Simulation summary

| Compound | Space group | System | Functional | Remark | Theoretical minimum direct energy gap [eV] | expt. |
|---|---|---|---|---|---|---|
| SiS2-type BeCl2 | - | - | rVV10 | - | 6.364 | - |
| ordered W0.75Mo0.25O3 | No. 25 | +3% axial strain along [010] at fixed cross-section | HSE06 | - | 1.387 | - |
| Y6ScAlN8 | No. 12 | ε_biax = +0.5% in the (001) plane | PBEsol | doubtful: the gap is so narrow that the bands may be crossed or inverted | 0.449 | - |
| Sr2ScNbO6 | No. 38 | +3% biaxial strain parallel to (010), zero out-of-plane strain | PBEsol | - | 2.185 | - |
| BiSb3S6 | - | sheet, biaxially strained in plane by +1.6% | HSE06 | - | 1.534 | - |
| M'-YTaO4 | No. 13 | ε_biax = +2.4% in the (001) plane | PBEsol | - | 4.311 | unstrained YTaO4 (C2/c): band gap 5.0 eV (transmittance) |
| B2NP | No. 160 | +1.5% biaxial strain parallel to (0001), zero out-of-plane strain | MS2 | - | 1.754 | - |
| K2TaNbO6 | Amm2 | +1.5% biaxial strain in the (001) plane | HSE06 | - | 3.052 | - |